First-principles data

Q: What does r²SCAN give for In2AlN2 (P21/c)?
A: The volume is 16.2 Å³ per atom.

Task: estimate the r²SCAN result for orthorhombic lanthanum scandium oxide LaSc₃O₆ (P2₁2₁2₁).
Answer: volume 12.9 Å³ per atom

Task: estimate the r²SCAN result for rhombohedral MgAl₃GeN₅ (R3m).
Answer: volume 13.8 Å³ per atom

Task: estimate the r2SCAN+rVV10 result for monoclinic ScGaTe₂Se (C2/m).
Answer: volume 28.8 Å³ per atom

Q: What does r2SCAN+rVV10 give for FeNbTe2 (P3m1)?
A: The volume is 24.5 Å³ per atom.
As measured, FeNbTe2 (Pmna) has a volume of 22.38 Å³/atom (diffraction).

Task: estimate the r²SCAN result for rhombohedral Sr₉Ni₂Pd₁₉ intermetallic (R3̄m).
Answer: volume 19.6 Å³ per atom

Q: What does r²SCAN give for tetragonal lithium tantalum manganese hydride Li₆Ta₄Mn₅H₃₀ (I4̄)?
A: The volume is 6.5 Å³ per atom.

Q: What does r2SCAN+rVV10 give for monoclinic titanium tin tungsten oxide TiSnWO₇ (P2₁/c)?
A: The volume is 11.4 Å³ per atom.

Q: What does r²SCAN give for monoclinic niobium molybdenum oxide NbMoO₂ (P2₁)?
A: The volume is 12.7 Å³ per atom.

Q: What does r2SCAN+rVV10 give for Zn2Nb2Te5 (Fdd2)?
A: The volume is 26.4 Å³ per atom.

Task: estimate the r²SCAN result for tetragonal ReIr₇ intermetallic (P4/mmm).
Answer: volume 14.2 Å³ per atom

Task: estimate the r²SCAN result for CsWN2 (Fd-3m).
Answer: volume 20.8 Å³ per atom

Q: What does r2SCAN+rVV10 give for Y2Mn3P4 (Cmce)?
A: The volume is 16.9 Å³ per atom.

Q: What does r²SCAN give for MgMn2Rh2P4 (P21/m)?
A: The volume is 14.8 Å³ per atom.

Q: What does r²SCAN give for orthorhombic palladium scandium oxide PdSc₂O₄ (Pbcn)?
A: The volume is 11.9 Å³ per atom.

Q: What does r²SCAN give for tetragonal Zr₂Ta₂Mn₃ intermetallic (I4/mmm)?
A: The volume is 17.2 Å³ per atom.